rVV10 run on CoSi4O10 (space group P4/ncc) finished: largest spin moment on one atom = 1.912 μB
HSE06 run on Cu3AgPb2S4Se2 (space group P1), on the lattice of Cu3AgSn2S4Se2 finished: theoretical band gap = 0.00 eV
PBEsol run on AuAg2Te2 (space group C2/m), -2.4% biaxial strain in the (010) plane finished: density of states within about 0.2 eV of the Fermi level = 0.305 states/eV per atom, energy relative to the unstrained cell = 7.703 meV/atom, mean in-plane stress, positive in tension = -2.430 GPa
HSE06 run on MgLuCu2 (space group Amm2) finished: lowest optical phonon at the zone centre (negative if imaginary) = 107.7 cm⁻¹
MACE-MPA-0 (machine-learned potential) run on Ta3Ru2 (space group R-3m) finished: elastic constant C11 = 217.3 GPa, elastic constant C12 = 147.3 GPa, elastic constant C13 = 184.2 GPa, elastic constant C33 = 303.0 GPa, elastic constant C44 = 3.95 GPa
MS-PBEl run on TaRuCu3Pt (space group Cm), Cm order with 42% unlike pairs (remark: doubtful: it includes the strain energy of another functional's geometry) finished: energy of formation = -0.08 eV per atom
r²SCAN run on CdIrLi2 (space group I4/mmm) (remark: doubtful) finished: density of states within about 0.2 eV of the Fermi level = 0.357 states/eV per atom, mean Fermi velocity = 6.074 10⁵ m/s
OFR2 run on Ba3PbO5 (space group P-43m) finished: volume = 20.8 Å³ per atom
rev-vdW-DF2 run on BiSbSe3 (space group C2/m) finished: energy of formation = -0.29 eV per atom
AM05 run on TiPdGe (space group P-62m), +0.8% uniaxial strain along [0001] finished: density of states within about 0.2 eV of the Fermi level = 0.570 states/eV per atom
r²SCAN run on Cu2CoTiSe4 (space group I-42m) finished: volume = 21.6 Å³ per atom
PBEsol run on D03 Fe3Si, no spin finished: volume = 10.4 Å³ per atom [lab value: Fe3Si (Fm-3m): volume = 11.34 Å³/atom (diffraction)]
PBEsol+D3(BJ) run on SiBiTe3 (space group R-3) finished: hole mass (harmonic mean over directions) = 0.088 m_e
PBEsol run on Ti3NbCoAl5 (space group P4mm), -3% uniaxial strain along [001] finished: volume = 14.8 Å³ per atom
HSE12s run on BaSr2Mg3O6 (space group C2), +1.5% shear strain between [100] and [010] finished: theoretical smallest direct gap = 5.053 eV, hole mass (harmonic mean over directions) = 2.812 m_e
r²SCAN run on In2Cu2Hf2Se5S (space group Pm), +1.5% uniaxial strain along [100] finished: longest distance from Cu to its first shell of neighbours = 2.663 Å, mean transverse strain = -0.404 %